Simulation summary

| Crystal | Symmetry | Case | Theory | Remark | Result | observed |
|---|---|---|---|---|---|---|
| SnPb₂SiO₈ | Cmmm | - | TM | - | computed bandgap energy 0.00 eV | - |
| diindium trioxide | C2/m | +1.5% uniaxial deformation along [100] | r²SCAN | without LO-TO splitting | maximum zone-center phonon frequency (no LO-TO splitting) 627 cm^-1 | In2O3 (Ia-3): highest zone-centre phonon = 636 cm⁻¹ (at 10 K, by Raman spectroscopy, on a single crystal) |
| titanium monoarsenide | P6₃/mmc | at 2.5 GPa | GGA-PBEsol | - | computed bandgap energy 0.00 eV | - |
| In₂SbGaAlAs₅ | Cm | - | AM05 | - | computed Eg (direct) 0.636 eV | - |
| Ba₂H₃Cl | P-3m1 | - | SevenNet-0 (machine-learned potential) | - | lowest optical-branch frequency at the BZ center (negative for an imaginary mode) 77.43 cm^-1 | - |
| Ir₅In | P-62m | constrained to the Pt₅In lattice | DFT-LDA | - | electronic density of states near the Fermi level (within about 0.2 eV) 0.943 states/eV per atom | - |
| TaCu₂Al | P4/mmm | - | HSE | - | heat of formation -0.09 eV atom⁻¹ | - |
| Ba₄SnGeSeS₇ | P1 | - | HISS | doubtful | me* 0.80 m0 | - |
| Ni2Sn | Pmmn | - | AM05 | - | V/N 13.8 Å³ per atom | - |
| Hf₄CB₃ | Pm-3m | - | HSE | - | computed bandgap energy 0.00 eV | - |
| SnGe2SiO8 | P2/m | - | HSE | - | computed Eg (direct) 3.900 eV | - |
| CaTaNO₂ | I4/mcm | - | r2SCAN+D3(BJ) | - | directionally averaged hole effective mass (harmonic mean) 0.396 m0 | - |
| rock salt stannous selenide | - | +2.4% uniaxial deformation along [110] | GGA-PBEsol | - | theoretical density 6.196 g cm⁻³; avg. NN distance rNN 2.970 Å; smallest first-neighbour distance of selenium 2.970 Å; maximum first-shell Se–neighbour separation r_max 2.987 Å; mean strain normal to the load axis -0.766 % | unstrained SnSe (orthorhombic distorted rock salt, Pnma): density = 6.18 g/cm³ (300 K) |
| Ru₃WO₈ | Immm | - | r²SCAN | - | average distance between W and its 6 nearest neighbours 1.931 Å | - |
| IrInS | Pmn2₁ | - | GGA-PBEsol | - | transverse sound velocity vt of the polycrystalline aggregate 2.618 km s⁻¹; Debye temperature from elastic constants 331.3 K | - |
| 8H-zinc monosulfide | - | -1.2% equibiaxial strain in (10-10) | HSE | - | length of lattice vector c 24.77 Å; theoretical density 4.111 g cm⁻³; avg. NN distance rNN 2.335 Å; smallest first-neighbour distance of sulfur 2.334 Å; maximum first-shell S–neighbour separation r_max 2.346 Å; lattice strain perpendicular to the (10-10) planes 0.983 % | unstrained ZnS (8H, P63mc): a = 3.82, c = 24.96 Å; unstrained ZnS (wurtzite, P63mc): density = 4 g/cm³ (specific gravity) |
| Be₂Cd₂STe₃ | Pmm2 | - | LDA (VWN) | - | computed bandgap energy 0.94 eV | - |
| Hf₃MoGa₂ | P2/m | - | r2SCAN+SOC | - | electronic density of states near the Fermi level (within about 0.4 eV) 0.337 states/eV per atom | - |
| PbSi5 | C2/m | - | rSCAN | - | computed Eg (direct) 0.185 eV | - |
| MgAu2Se4 | I41/a | - | r2SCAN50 | - | computed Eg (direct) 2.470 eV | - |
| Na₃LiSe₂ | P-4m2 | - | DD-PBE0 | - | computed bandgap energy 3.85 eV | - |
| HfCuIn | P6₃mc | - | r2SCAN+SOC | - | computed bandgap energy 0.00 eV | - |
| ZrSi₅C₄Ge₂ | P3m1 | - | r²SCAN | - | theoretical density 4.132 g cm⁻³; avg. NN distance rNN 1.981 Å; a-axis lattice constant 3.316 Å; length of lattice vector c 17.93 Å; average Zr-site bond length (3 nearest neighbors) 2.133 Å | - |
| Cu2ZnSiS4 | Pc | +1.5% biaxial strain in the (001) plane, other dimensions held | r²SCAN | - | avg. NN distance rNN 2.220 Å; smallest first-neighbour distance of silicon 2.158 Å; maximum first-shell Si–neighbour separation r_max 2.162 Å | - |